Simulation summary

| Compound | Symmetry | Case | Functional | Remark | Top optical phonon [cm⁻¹] | lab value |
|---|---|---|---|---|---|---|
| hexagonal BaMnS3 | P63/mmc, hexagonal | - | MACE-MPA-0 (machine-learned potential) | without LO-TO splitting | 303 | - |
| monoclinic NaH2PO3Te | Cm, monoclinic | - | MACE-MPA-0 (machine-learned potential) | doubtful: it relaxed to a cell whose proportions differ from the given one's by over 8%; without LO-TO splitting | 2541 | - |
| rock-salt InN | Fm-3m | +0.75% biaxial strain in the (001) plane | SevenNet-0 (machine-learned potential) | without LO-TO splitting | 307 | InN (F-43m): highest zone-centre phonon = 457 cm⁻¹ (film, Raman scattering) |
| trigonal CoAgAl2 | P3m1, trigonal | - | MACE-MPA-0 (machine-learned potential) | without LO-TO splitting | 292 | - |
| tetragonal MgCdNi4O8 | I-4m2, tetragonal | - | PET-OMat-S (machine-learned potential) | without LO-TO splitting | 663 | - |
| fluorite-type strontium fluoride | - | at 2 gigapascals | PBE+D4 | without LO-TO splitting | 291 | SrF2 (fluorite, Fm-3m) at ambient pressure: highest zone-centre phonon = 383 cm⁻¹ (300 K) |
| tetragonal YBiV2O8 | I-4, tetragonal | - | MACE-MPA-0 (machine-learned potential) | without LO-TO splitting | 800 | - |
| trigonal CdSiNSb | P3m1, trigonal | +0.75% strain applied along the [1-100] axis | PBE | without LO-TO splitting | 835 | - |
| rhombohedral In2TeSe | R3m, rhombohedral | - | PET-OMAD-S+D3(BJ) (machine-learned potential) | without LO-TO splitting | 213 | - |
| BeGeP2 | I-42d | -3% uniaxial strain along [001] | PBEsol | without LO-TO splitting | 626 | - |
| tetragonal CdGeSe2 | P4mm, tetragonal | - | rVV10 | without LO-TO splitting | 171 | - |
| trigonal Ga2PSb | P3m1, trigonal | - | PET-OMat-S (machine-learned potential) | without LO-TO splitting | 319 | - |
| tetragonal YAu2 | I4/mmm, tetragonal | - | PET-OMat-S (machine-learned potential) | without LO-TO splitting | 158 | - |
| cubic AgAu2Sn | F-43m, cubic | - | RPBE | without LO-TO splitting | 118 | - |
| tetragonal Sn2ZrTiO6 | P4mm, tetragonal | fixed Pb2ZrTiO6 cell | PBE | without LO-TO splitting | 829 | - |
| rhombohedral SiGe | R-3m, rhombohedral | - | LDA | without LO-TO splitting | 487 | Si0.5Ge0.5 (diamond-type random alloy, Fd-3m): highest zone-centre phonon = 490 cm⁻¹ (film, 300 K, Raman scattering) |
| CuAu-ordered InGaSb2 | - | - | r2SCAN+rVV10+SOC | without LO-TO splitting | 205 | - |
| orthorhombic GeC2O6 | C222, orthorhombic | - | PBE | without LO-TO splitting | 1153 | - |
| rhombohedral Bi3AlO6 | R3, rhombohedral | - | SevenNet-l3i5 (machine-learned potential) | without LO-TO splitting | 578 | - |
| monoclinic As3Sb | Pm, monoclinic | at 1 gigapascals | PBEsol | without LO-TO splitting | 211 | - |
| InAlAsSb | P3m1 | +0.5% uniaxial strain along [11-20] | PET-OMat-S+D3(BJ) (machine-learned potential) | without LO-TO splitting | 300 | - |
| rock-salt cesium fluoride | - | (001) biaxial strain, ε = +3% | PBEsol+D3 | without LO-TO splitting | 150 | CsF (Fm-3m): highest zone-centre phonon = 127 cm⁻¹ (film, far-infrared transmission) |
| cubic CdSc2O4 | Fd-3m, cubic | - | PBE | without LO-TO splitting | 607 | - |
| TaMoSe4 | - | sheet, +3% uniaxial strain in its plane, at right angles to a shortest lattice vector | PET-MAD-S 1.6 (machine-learned potential) | without LO-TO splitting | 312 | - |
| rhombohedral bismuth telluride | R-3m, rhombohedral | (0001) biaxial strain, ε = -0.8% | LDA | without LO-TO splitting | 143 | unstrained Bi2Te3 (tetradymite, R-3m): highest zone-centre phonon = 134 cm⁻¹ (Raman spectroscopy) |
| AuAg2In | P3m1 | - | PET-OMat-S (machine-learned potential) | without LO-TO splitting | 153 | - |
| Ga2PAs | P3m1 | - | PBEsol | without LO-TO splitting | 350 | - |
| rhombohedral Hf5Al2C3 | R-3m, rhombohedral | - | SevenNet-0 (machine-learned potential) | without LO-TO splitting | 587 | - |
| monoclinic Sc3MnBC3 | Cm, monoclinic | - | SevenNet-0 (machine-learned potential) | without LO-TO splitting | 1022 | - |
| trigonal GaAl2Sb3 | P3m1, trigonal | - | PBE | without LO-TO splitting | 316 | - |
| trigonal CdZnTe2 | P3m1, trigonal | +1.5% strain applied along the [11-20] axis | bond-order (force field) | without LO-TO splitting | 224 | - |
| trigonal HgZnS2 | P3m1, trigonal | - | PET-OMAD-S+D3(BJ) (machine-learned potential) | without LO-TO splitting | 346 | - |